First-principles data

Task: estimate the revPBE0+SOC result for Mg3CdSe4 (No. 166).
Answer: calculated smallest direct gap 2.994 eV

Task: estimate the DFT (PBEsol) result for Rb2SeI4 (No. 139).
Answer: calculated smallest direct gap 1.536 eV

Task: estimate the r2SCAN+rVV10 result for ZrSn2S2Se4 (No. 12).
Answer: calculated smallest direct gap 0.943 eV

Task: estimate the HSE06 hybrid DFT result for MgCd2BeS4 (No. 6).
Answer: calculated smallest direct gap 3.052 eV

Task: estimate the RS-DDH result for In2Al3As3P2 (No. 160) (-0.5% biaxial strain parallel to (0001)).
Answer: calculated smallest direct gap 2.086 eV

Q: What does HSE06 hybrid DFT give for CaTlSeI (No. 160)?
A: The calculated smallest direct gap is 3.106 eV.

Q: What does DFT-LDA give for ceria (CeO2) (+2.4% axial strain along [110] at fixed cross-section)?
A: The calculated smallest direct gap is 1.862 eV.
Experiment gives unstrained CeO2 (cubic fluorite, Fm-3m) a smallest direct gap of 3.27 eV (powder, UV-vis absorption).

Q: What does HSE06 hybrid DFT give for Ba2HfZrO6 (No. 123)?
A: The calculated smallest direct gap is 4.917 eV.

Q: What does PBEsol+D3(BJ) give for AgNaSn2Br6 (No. 146) (at the lattice parameters of AgNaSn2Cl6)?
A: The calculated smallest direct gap is 2.201 eV.

Task: estimate the rVV10 result for LiNCO (No. 63).
Answer: calculated smallest direct gap 4.603 eV

Q: What does HSE06 hybrid DFT give for GeSe2 (No. 20) (at the lattice parameters of SiSe2)?
A: The calculated smallest direct gap is 2.254 eV.
Measurements on unstrained GeSe2 (P21/c) find a band gap of 2.74 eV (at an unstated temperature).

Task: estimate the MGGAC result for CdZn3S2Se2 (No. 38) (at the lattice parameters of MgZn3S2Se2).
Answer: calculated smallest direct gap 2.419 eV

Q: What does AM05 give for InGaO3 (No. 161) (-0.75% biaxial strain parallel to (0001))?
A: The calculated smallest direct gap is 1.934 eV.
Experiment gives unstrained InGaO3 (β-Ga2O3 type, C2/m) a band gap of 3.3 eV (approximate).

Task: estimate the r2SCAN+D4 result for MgCd3STe3 (R3m).
Answer: calculated smallest direct gap 0.955 eV

Task: estimate the HSE12s result for Cu2O (Pn-3m) (+1.5% uniaxial strain along [111]).
Answer: calculated smallest direct gap 2.269 eV
Experimentally, unstrained Cu2O (Pn-3m) has a band gap of 2.0 eV (bulk).

Task: estimate the GW (G0W0 from HSE06) result for BaSrSn2Se4 (No. 10).
Answer: calculated smallest direct gap 1.828 eV

Task: estimate the r2SCANh result for CdHgS2 (No. 160).
Answer: calculated smallest direct gap 1.064 eV

Task: estimate the SCAN0 result for Mg2ZnS3 (No. 9).
Answer: calculated smallest direct gap 5.106 eV

Task: estimate the HSE06 hybrid DFT result for InAl3SbAs3 (No. 156) (at the lattice parameters of GaAl3SbAs3).
Answer: calculated smallest direct gap 1.227 eV

Task: estimate the HSE06 hybrid DFT result for Zn5S2Se2Te (No. 160) (under biaxial strain of +3% in the (10-10) plane, other dimensions fixed).
Answer: calculated smallest direct gap 0.898 eV, energy relative to the unstrained cell 17.75 meV/atom and mean in-plane stress, positive in tension 3.870 GPa

Task: estimate the HSE06+D3 result for PtS2Cl2 (No. 12) ([010] axis strained uniaxially by +1.6%).
Answer: calculated smallest direct gap 1.301 eV, energy relative to the unstrained cell 1.784 meV/atom and uniaxial stress, positive in tension 1.767 GPa

Task: estimate the HSE06 hybrid DFT result for HfZrRh2Sb2 (No. 160).
Answer: calculated smallest direct gap 2.109 eV and hole mass (harmonic mean over directions) 0.349 m_e

Q: What does HSE06 hybrid DFT give for K2CdZrO4 (No. 82)?
A: The calculated smallest direct gap is 4.670 eV.

Q: What does HISS give for NaLaRuH6 (No. 216) (sheared by +4.5% between the [001] and [110] axes)?
A: The calculated smallest direct gap is 4.517 eV.

Q: What does TASK give for SrCaAuAs (No. 216) (at the lattice parameters of SrCaAuSb)?
A: The calculated smallest direct gap is 1.476 eV.

Q: What does GW (G0W0 from PBEsol) give for BeSO4 (No. 82)?
A: The calculated smallest direct gap is 10.51 eV.

Q: What does PBE0 give for CaMg5Se6 (No. 12) (+1% biaxial strain parallel to (100))?
A: The calculated smallest direct gap is 3.871 eV.

Q: What does TASK give for RbNaTe (No. 129)?
A: The calculated smallest direct gap is 4.515 eV.

Q: What does DFT (PBEsol) give for Sc2GaN3 (No. 15)?
A: The calculated smallest direct gap is 1.446 eV.

Task: estimate the HSE06 hybrid DFT result for ScInN2 (No. 156) (under 12 GPa).
Answer: calculated smallest direct gap 2.089 eV

Q: What does r2SCANh give for InGaN2 (No. 156) ([0001] axis strained uniaxially by -3%)?
A: The calculated smallest direct gap is 1.518 eV, the energy relative to the unstrained cell is 10.53 meV/atom and the uniaxial stress, positive in tension is -8.066 GPa.
In the lab, In0.5Ga0.5N (alloy, wurtzite, P63mc) shows a band gap of 1.75 eV (film, 295 K, optical absorption).

Task: estimate the DD-r2SCANH result for Au3VSSe3 (R3m) (on the lattice of Ag3VSSe3).
Answer: calculated smallest direct gap 1.477 eV